Computed values

Q: What does BEEF-vdW give for AgCu7 in P2/m (remark: doubtful: it includes the strain energy of another functional's geometry)?
A: The E_form is 0.09 eV atom⁻¹.

Task: estimate the HSE06 result for ordered Hg0.4Zn0.6Se in R3m, no. 160 (remark: doubtful: it includes the strain energy of another functional's geometry).
Answer: E_form -0.62 eV atom⁻¹

Q: What does PBEsol give for Zr3Bi2P in Cmcm?
A: The E_form is -0.74 eV atom⁻¹.

Task: estimate the HSE06 result for Ni6AgCu in C2/m, no. 12 (remark: doubtful).
Answer: E_form 0.01 eV atom⁻¹

Task: estimate the LDA result for SrPd3B in Imma, no. 74 (remark: doubtful: it includes the strain energy of another functional's geometry).
Answer: E_form -0.45 eV atom⁻¹

Task: estimate the PBEsol result for Rb4ZnCdSiSn in Cm, no. 8.
Answer: E_form -0.08 eV atom⁻¹

Task: estimate the r2SCAN result for BaBiBS4 in C2/m, no. 12.
Answer: E_form -1.12 eV atom⁻¹

Task: estimate the RPA@PBEsol result for NiAs-type ZrTe (remark: doubtful: it includes the strain energy of another functional's geometry).
Answer: E_form -1.00 eV atom⁻¹

Q: What does RPA@r²SCAN give for MgAl2SiO6 in R3, no. 146?
A: The E_form is -3.19 eV atom⁻¹.

Task: estimate the PET-OMAD-S (machine-learned potential) result for AuZn2Ag in P4/mmm.
Answer: E_form -0.16 eV atom⁻¹

Task: estimate the r2SCAN result for CdIn2GeSb4 in I-42m, no. 121.
Answer: E_form -0.13 eV atom⁻¹

Task: estimate the MACE-MPA-0 (machine-learned potential) result for Pr2O2S in P-3m1, no. 164.
Answer: E_form -3.15 eV atom⁻¹
When it is measured, the formation enthalpy is -1743 kJ/mol (powder, average of compiled experimental values).

Q: What does PET-OMat-S (machine-learned potential) give for HfZr2VN4 in Cm, no. 8?
A: The E_form is -1.59 eV atom⁻¹.

Task: estimate the r²SCAN+D3(BJ) result for ZnN6 in P21/c, no. 14 (remark: doubtful: it includes the strain energy of another functional's geometry).
Answer: E_form 0.32 eV atom⁻¹
Measurements on ZnN6 (phase not stated) find a formation enthalpy of 52 kcal/mol (298.15 K).

Q: What does PET-OMat-S (machine-learned potential) give for Fe3PtPdNi7 in Fmmm, no. 69 (Fmmm order with 100% unlike pairs)?
A: The E_form is -0.10 eV atom⁻¹.

Task: estimate the PBEsol result for Cd2SnSe3S in Cm, no. 8.
Answer: E_form -0.45 eV atom⁻¹

Q: What does SevenNet-l3i5 (machine-learned potential) give for V2NiAl2B2 in Cmmm, no. 65?
A: The E_form is -0.67 eV atom⁻¹.

Q: What does HSE06 give for cubic BaPbO3 (remark: doubtful: it includes the strain energy of another functional's geometry)?
A: The E_form is -1.72 eV atom⁻¹.

Q: What does r²SCAN+rVV10+SOC give for Hg8Ge in I4/mmm, no. 139?
A: The E_form is 0.11 eV atom⁻¹.

Q: What does BEEF-vdW give for Sc4PTeSeS in P2/m, no. 10 (remark: doubtful: it includes the strain energy of another functional's geometry)?
A: The E_form is -1.55 eV atom⁻¹.

Q: What does SevenNet-0 (machine-learned potential) give for Zn3Sn3Se4Te2 in C2/m, no. 12?
A: The E_form is -0.29 eV atom⁻¹.

Q: What does HSE06 give for PbZn2SnS4 in Pmmm, no. 47 (remark: doubtful: it includes the strain energy of another functional's geometry)?
A: The E_form is -0.36 eV atom⁻¹.

Q: What does SevenNet-0 (machine-learned potential) give for VPd2Au in R-3m?
A: The E_form is -0.16 eV atom⁻¹.

Task: estimate the LDA result for Mg2Au2Ga in Immm, no. 71.
Answer: E_form -0.45 eV atom⁻¹